Simulation summary

GdYPt2Pb2 (R3m) by PET-OMat-S (machine-learned potential) -> bulk elastic modulus 79 GPa
Cd8S2Se3Te3 (No. 6) by PET-MAD-S 1.6 (machine-learned potential) -> bulk elastic modulus 45 GPa
YScAl2N4 (No. 12) by PET-OMAD-S (machine-learned potential) -> bulk elastic modulus 192 GPa
wurtzite HgTe (No. 186) by PBEsol -> bulk elastic modulus 42 GPa; vs experiment: HgTe (zincblende, F-43m): bulk modulus = 43 GPa
Li3Pb (Fm-3m), on the lattice of Li3Ga by PBE+D3 -> bulk elastic modulus 51 GPa
L12 AuCu3 (Pm-3m) by PBEsol -> bulk elastic modulus 170 GPa; vs experiment: bulk modulus = 152 GPa
La3AlGe (No. 221) by PBEsol -> bulk elastic modulus 43 GPa
Y2Si2O7 (No. 11) by MACE-MPA-0 (machine-learned potential) -> bulk elastic modulus 105 GPa; vs experiment: Y2Si2O7 (γ, P21/c): bulk modulus = 112 GPa (ceramic)